DFT results

Formula; Symmetry; System; Theory; Remark; Result; expt.
W2MoSi6; C222; +1.2% biaxial strain in the (100) plane; PBEsol; -; "energy relative to the unstrained cell 6.137 meV/atom; mean in-plane stress, positive in tension 6.029 GPa"; -
Mn5Re2O12; C2/m; -; PBE+U; -; "lattice constant a 11.03 Å; lattice constant b 5.607 Å; lattice constant c 7.884 Å; β of the conventional cell 108.5 °"; -
ordered Sn0.5Ge0.5; Pmm2; -2% uniaxial strain along [010]; PBE; -; "longest distance from Sn to its first shell of neighbours 2.817 Å; mean transverse strain 0.470 %"; -
LiCrNbO4; Imma; -; optB88-vdW; -; "density of states within about 0.4 eV of the Fermi level 0.244 states/eV per atom; spin polarisation near the Fermi level -39.66 %; largest spin moment on one atom 2.481 μB"; -
ordered Si0.5Ge0.5; Imm2; -1.6% uniaxial strain along [100]; PW91; -; hole mass (harmonic mean over directions) 0.147 m_e; -
TaMnCoAl; F-43m; -; PET-OMat-S (machine-learned potential); -; bulk modulus 207 GPa; -
Be2RuPt; P4/mmm; -; r²SCAN+rVV10; -; "density of states within about 0.2 eV of the Fermi level 0.572 states/eV per atom; mean Fermi velocity 5.164 10⁵ m/s"; -
HfSTe; -; 2D form, on the lattice of MoSTe; r2SCAN; doubtful; work function 5.22 eV; -
ordered Sn0.2Si0.8C; R3m; -; GFN1-xTB (tight binding); -; "hole mass (harmonic mean over directions) 1.187 m_e; shear modulus (Hill average) 122.1 GPa; Young's modulus (Hill average) 304.2 GPa; elastic constant C11 396.5 GPa; elastic constant C12 127.8 GPa"; -
Ta2SiC; P4/mmm; -; PBEsol; -; volume 13.8 Å³/atom; -
SnO; -; sheet, +1% uniaxial strain along a shortest lattice vector; LDA; -; calculated band gap 2.95 eV; -
ordered W0.5Mo0.5Se2; P-6m2; -; PET-OMAD-S+D3(BJ) (machine-learned potential); -; lowest optical phonon at the zone centre (negative if imaginary) 31.69 cm⁻¹; -
Ni7AuIn4; P2/m; +1.5% shear strain between [100] and [010]; PBEsol; -; calculated band gap 0.00 eV; -
CaV2O6; C2/m; at 3 GPa; LDA; -; hole mass (harmonic mean over directions) 1.792 m_e; -
BaSe; Fm-3m; on the lattice of BaS; LDA; without LO-TO splitting; highest zone-center phonon 136 cm-1; unstrained BaSe (Fm-3m): highest zone-centre phonon 100 cm⁻¹ (infrared reflection TO mode)
Tl3AsO3; R3m; -; PBEsol; without LO-TO splitting; highest zone-center phonon 635 cm-1; -
SnGe3; P-4m2; -1% biaxial strain in the (110) plane; GFN1-xTB (tight binding); -; "energy relative to the unstrained cell 1.564 meV/atom; mean in-plane stress, positive in tension -0.965 GPa"; -
2H-WSe2; P63/mmc; +4.5% shear strain between [1-100] and [0001]; r2SCAN; doubtful; electron effective mass 0.45 m_e; -
CsLaCl4; R-3m; at 3 GPa; WC; -; volume 29.7 Å³/atom; -
ordered Hf0.5Zr0.5O2; Pc; +0.5% biaxial strain in the (100) plane; PBE; -; "longest distance from Zr to its first shell of neighbours 2.310 Å; strain normal to the (100) plane -0.318 %"; -
Cs2SiCl2F4; I4/mmm; -; r2SCAN; -; volume 22.5 Å³/atom; -
Ga2NP; P3m1; -; PBE; -; formation energy -0.18 eV/atom; -
In5P2As3; Imm2; +1% biaxial strain in the (010) plane; PBEsol; -; calculated band gap 0.00 eV; In5P2As3 (alloy, F-43m): band gap 0.79 eV (film, 77 K, photoluminescence)
PdNi3Ge4; Pm; -1.6% biaxial strain in the (010) plane; PBEsol; -; "lattice constant a 5.371 Å; lattice constant b 3.522 Å; lattice constant c 5.773 Å; density 8.714 g/cm³; mean distance to the nearest neighbour 2.356 Å; shortest distance from Ni to its first shell of neighbours 2.291 Å"; -